{"formula": "Na2CdSn", "sg": "P63/mmc", "xc": "r²SCAN", "atomic volume [Å³/atom]": 27, "expt.": "volume 27.25 Å³/atom (diffraction)"}
{"formula": "CaZr2Rh3", "sg": "P4/mmm", "xc": "r²SCAN", "atomic volume [Å³/atom]": 19}
{"formula": "La5RuSe4", "sg": "I4/m, No. 87", "xc": "r2SCAN+rVV10", "atomic volume [Å³/atom]": 28}
{"formula": "Mg2AgZn6", "sg": "C2/m", "xc": "r²SCAN", "atomic volume [Å³/atom]": 16}
{"formula": "Pd2RhTe6", "sg": "P-31m", "xc": "r2SCAN+rVV10", "atomic volume [Å³/atom]": 24}
{"formula": "C10H6O2N2F6", "sg": "P-1, No. 2", "xc": "r2SCAN+rVV10", "atomic volume [Å³/atom]": 10, "expt.": "volume 10.64 Å³/atom (294 K, diffraction)"}
{"formula": "RbLaPuBr6", "sg": "P-31c", "xc": "r2SCAN+U", "atomic volume [Å³/atom]": 42}
{"formula": "MnSb3(PO4)4", "sg": "Pm, No. 6", "xc": "r2SCAN+U", "atomic volume [Å³/atom]": 13}
{"formula": "NaAgCeCl6", "sg": "P-31c", "xc": "r2SCAN+rVV10", "atomic volume [Å³/atom]": 26}
{"formula": "Cs2CdHfTe4", "sg": "Fddd, No. 70", "xc": "r2SCAN+rVV10", "atomic volume [Å³/atom]": 43}
{"formula": "YSc2RhGa3Ge2", "sg": "Amm2", "xc": "r²SCAN", "atomic volume [Å³/atom]": 18}
{"formula": "Mg5AgAu4", "sg": "P4/mmm", "xc": "r²SCAN", "atomic volume [Å³/atom]": 18}
{"formula": "Zr4CuAu", "sg": "P4/mmm, No. 123", "xc": "r²SCAN", "atomic volume [Å³/atom]": 20}
{"formula": "NaCa2PuF8", "sg": "I4/mmm, No. 139", "xc": "r2SCAN+U", "atomic volume [Å³/atom]": 14}
{"formula": "Mg3Rh8B6", "sg": "Fmmm", "xc": "r²SCAN", "atomic volume [Å³/atom]": 13}
{"formula": "Ta6V5Ru", "sg": "Immm, No. 71", "xc": "r²SCAN", "atomic volume [Å³/atom]": 16}